| formula | space group | case | functional | remark | volume per atom [A^3/atom] | measured |
|---|---|---|---|---|---|---|
| FeAs | P63/mmc | - | PET-OMat-S (machine-learned potential) | not the ground state | 14.2 | FeAs (Pnma): volume = 13.81 Å³/atom (diffraction) |
| Pb5S2I6 | C2/m | - | rev-vdW-DF2 | - | 36.1 | volume = 35.26 Å³/atom (diffraction) |
| InGa2BAs4 | R3m | - | GFN1-xTB (tight binding) | - | 21.6 | - |
| YCu4Al2 | I4/mmm | - | GAM | - | 15.4 | - |
| Rh2I5Br | Cm | - | r2SCAN+rVV10 | - | 31.6 | - |
| MgGeAl2In2O8 | Cm | - | r²SCAN | - | 11.4 | - |
| CaPd4O8 | R-3m | +3% biaxial strain in the (0001) plane | BEEF-vdW | - | 15.1 | - |
| Zr6WSb2 | P-62m | - | r²SCAN | - | 22.2 | - |